Computed values

formula & symmetry & case & theory & calculated band gap [eV] & experiment \\
\hline
baddeleyite-type O$_2$Ti & - & +2% biaxial strain in the (100) plane & HSE06 & 3.59 & unstrained O2Ti (anatase, I41/amd): band gap = 3.14 eV (powder, single-beam photoacoustic spectroscopy) \\
CoNiSi$_4$ & R-3m, #166 & -1% biaxial strain in the (10-10) plane & revPBE & 0.00 & - \\
AgIrCo2 & P4/mmm & - & PBE & 0.00 & - \\
Ba$_3$H$_7$Re & P6$_3$/mmc, #194 & - & PBE0@PBE & 1.96 & - \\
InSe & - & nanosheet & PBEsol & 1.64 & - \\
vacancy-ordered double perovskite Br$_6$Rb$_2$Sn & Fm-3m, #225 & - & GLLB-SC & 2.86 & - \\
LiPtO6Cl & P312 & - & HSE06 & 2.53 & - \\
In8TeSeS6 & Cm & -1.5% biaxial strain in the (010) plane & PBE & 1.21 & - \\
AgCs$_2$K$_3$O$_2$Te & P-4m2, #115 & - & HSE06@PBE & 2.57 & - \\
Sb$_2$Te$_3$ & - & nanosheet, -1.5% biaxial strain in its plane & PBEsol & 0.75 & - \\
Si2N2O & Cmc21 & +2% biaxial strain in the (001) plane & PBEsol & 4.66 & - \\
Ag$_3$Au$_2$In$_2$Pd$_3$ & Pm, #6 & Pm order with 29% unlike pairs & PBE & 0.00 & - \\
cubic GaN & - & +1.5% uniaxial strain along [111] & GW (G0W0 from LDA) & 2.63 & unstrained GaN (cubic, F-43m): band gap = 3.3 eV \\
wurtzite ILi & - & - & GW (G0W0 from PBE) & 6.43 & ILi (P63mc): optical gap = 6.12 eV (film, exciton spectrum) \\
ordered Ti$_{0.5}$Zr$_{0.5}$O$_2$ & P-4m2, #115 & - & PBE0 & 4.70 & Ti0.5Zr0.5O2 (alloy, Pbcn): band gap = 3.65 eV (diffuse reflectance at room temperature) \\
GaBNAs & P-6m2 & -1% uniaxial strain along [11-20] & LDA & 0.59 & - \\